Calculated properties

PET-MAD-S 1.6 (machine-learned potential) gives ordered SrZn1.5Cd2.5 (P-4m2, #115) a volume of 24 Å³ per atom.
rev-vdW-DF2 predicts that ordered PtS1.5Te0.5 (P3m1, #156) has a volume of 20 Å³ per atom.
HSE gives sodium silver bismuth sulfide (Na2AgBiS4) (I-4, #82) a volume of 28 Å³ per atom.
PET-OMAD-S (machine-learned potential) gives Pd6SbTe2 (I4mm, #107) a volume of 19 Å³ per atom.
LDA gives CCl2Se4 (Pna21) a volume of 23 Å³ per atom.
SevenNet-0 (machine-learned potential) predicts that Y2Si2O7 (P21/m) has a volume of 13 Å³ per atom. When it is measured, the volume is 12.79 Å³/atom (diffraction).
r²SCAN predicts that strontium mercury germanide (Sr2HgGe) (P4/mmm, #123) (P4/mmm order with 67% unlike pairs) has a volume of 30 Å³ per atom.
HSE predicts that HfTi3CN3 (P4/mmm, #123) (+1.5% uniaxial strain along [110]) has a volume of 10 Å³ per atom.
r²SCAN+rVV10 gives PbSnO2Br2 (P4mm) a volume of 20 Å³ per atom.
BLYP+D3(BJ) predicts that ordered Mg0.25Hg0.75S (R3m, #160) has a volume of 26 Å³ per atom.
LDA gives magnesium titanium nitride (MgTi3N) (Pm-3m, #221) a volume of 14 Å³ per atom.
r²SCAN gives lead cadmium tin selenide (PbCdSnSe3) (Imm2, #44) a volume of 27 Å³ per atom.